Simulation summary

At the DFT (r2SCAN) level, CdIn2Se2S2 in F-43m shows a shear modulus of 21 GPa and a Young's modulus of 57 GPa. According to DFT (r2SCAN), Sb4Si3O12 in I-43d has a D_calc of 4.61 g cm⁻³, a formation energy ΔEcp relative to the most competing phases of 7 meV/atom and an E_coh per atom of 5.20 eV per atom. According to DFT (r2SCAN), rhombohedral Zr4ON3 in R-3m has a magnetic moment per atom of 0.0 μB per atom. At the r2SCAN+U level, cubic Li3FeO4 in I-43m shows a D_calc of 3.56 g cm⁻³ and a formation energy ΔEcp relative to the most competing phases of 15 meV/atom. At the DFT (r2SCAN) level, monoclinic Na2Ti3O7 (sodium trititanate) in P2_1/m shows an enthalpy of formation of -3.0 eV per atom. Measurements on it find a formation enthalpy of -3482 kJ/mol, or -3.007 eV/atom (298 K, Kubaschewski's thermochemical tables). According to r2SCAN+rVV10, tetragonal MgZn13P4Se8 in P-42m has a volume per atom of 21 Å³ per atom. At the DFT (r2SCAN) level, a (0 1 1)-oriented surface of orthorhombic GdAl in Pbcm shows a workfunction of 3.3 eV. According to r2SCAN+U, BiCuO3 in R3c has a magnetic moment per atom of 0.0 μB per atom.